Simulation summary

According to r²SCAN, Rb₂NiAuO₄ (space group Amm2) has a bulk modulus of 35 GPa. At the r²SCAN level, Zr₂CoAl₃ (space group R3̄m) shows a bulk modulus of 125 GPa. At the r²SCAN level, eta-carbide Mo₄Ni₂C shows a bulk modulus of 289 GPa. According to r²SCAN, SrCu₃Ga₂ (space group Cmcm) has a bulk modulus of 77 GPa. According to r2SCAN+rVV10, VCl3·6H2O (space group R-3c) has a bulk modulus of 27 GPa. At the r²SCAN level, Sc₂Mg₂Cu (space group I4/mmm) shows a bulk modulus of 58 GPa. At the r²SCAN level, Ba₄O₃(OH)₂ (space group P3̄m1) shows a bulk modulus of 43 GPa. According to r²SCAN, Mg₄RhAg₃ (space group Im3̄m) has a bulk modulus of 84 GPa. At the r2SCAN+rVV10 level, CrIrSb4C6O6F26 (space group P1) shows a bulk modulus of 12 GPa. At the r2SCAN+rVV10 level, Sr4As3 (space group Pbam) shows a bulk modulus of 39 GPa. At the r²SCAN level, ZrGeSb (space group P4/nmm) shows a bulk modulus of 105 GPa. At the r2SCAN+D4 level, Ga₂Se₃ (space group R3̄m) shows a bulk modulus of 39 GPa. When Ga2Se3 (Cc) is measured, the bulk modulus is 51 GPa (powder, high-pressure X-ray diffraction). At the r2SCAN+rVV10 level, stannite Ag₂CdSnS₄ shows a bulk modulus of 61 GPa. According to r²SCAN, Ra3La4O9 (space group Cc) has a bulk modulus of 65 GPa. At the r²SCAN level, Ba₃In₂O₅F₂ (space group I4/mmm) shows a bulk modulus of 97 GPa. At the r2SCAN+rVV10 level, BaAs₂S₄ (space group P2₁/c) shows a bulk modulus of 29 GPa. At the r2SCAN+rVV10 level, Sr₃TiO₅ (space group I4/mcm) shows a bulk modulus of 87 GPa. At the r²SCAN level, ZrMoN₂ (space group P6₃/mmc) shows a bulk modulus of 292 GPa. At the r²SCAN level, CoPt₁₅Se₁₆ (space group Fmmm) shows a bulk modulus of 115 GPa. At the r2SCAN+rVV10 level, chalcopyrite AgGaS2 (space group I-42d) shows a bulk modulus of 72 GPa. In the lab, it shows a bulk modulus of 60 GPa (isothermal, static compression). According to r2SCAN+rVV10, Pb15RhTe24 (space group P1) has a bulk modulus of 25 GPa. At the r²SCAN level, Mg₄HgS₅ (space group I4/m) shows a bulk modulus of 79 GPa. According to r2SCAN+rVV10, LiYGe (space group F4̄3m) has a bulk modulus of 52 GPa. According to r²SCAN, PtGeBi (space group P2/m) has a bulk modulus of 98 GPa. According to r2SCAN+rVV10, SrWO₄ (space group P4/nbm) has a bulk modulus of 77 GPa. Measurements on SrWO4 (scheelite, I41/a) find a bulk modulus of 63 GPa (powder, ADXRD in diamond-anvil cell). At the r²SCAN level, ErCu₄Be (space group P6̄m2) shows a bulk modulus of 124 GPa. At the r²SCAN level, Cs₃Au (space group C2/m) shows a bulk modulus of 3 GPa. According to r²SCAN, CaAl₂S₄ (space group Fddd) has a bulk modulus of 48 GPa. At the PBEsol level, Cu₅Ge (space group R32) shows a bulk modulus of 156 GPa. According to r²SCAN, Tm₄Ga₃Si (space group Pmm2) has a bulk modulus of 84 GPa. According to r²SCAN, KCaFe₄P₄ (space group P4/mmm) has a bulk modulus of 51 GPa. At the r²SCAN level, LiPbI₃ (space group R3̄) shows a bulk modulus of 18 GPa.